Computed values

- Ca2SnTe3 in Immm, -2% uniaxial strain along [010]: DFT-r2SCAN V/N 32.2 Å³ per atom
- Cs2LiGaF6 in Fm-3m: DFT-PBEsol V/N 15.3 Å³ per atom; vs experiment: Cs2LiGaF6 (P-3m1): volume 17.20 Å³/atom (diffraction)